Calculated properties

formula; space group; system; method; remark; result; experimental value
TaNb2Mo2W6; Cm; -; r²SCAN+rVV10; doubtful: it includes the strain energy of another functional's geometry; energy of mixing ΔE_mix (reference states: TaNb2W8 and TaNb2Mo8, both in space group C2/m) -2.740 meV per atom; -
Cu2SiS2Se (010) surface; Imm2; 22.0 Å thin film; mBEEF; doubtful: it includes the strain energy of another functional's geometry; γ_surf 0.22 J m-2; -
Ho2O3; P-3m1; -; r2SCAN; not the ground state; volume 13.4 Å³/atom; Ho2O3 (Ia-3): volume 14.91 Å³/atom (diffraction)
Al9Ni4Pt2; R3; -; HSE06; -; formation energy per atom -0.83 eV per atom; -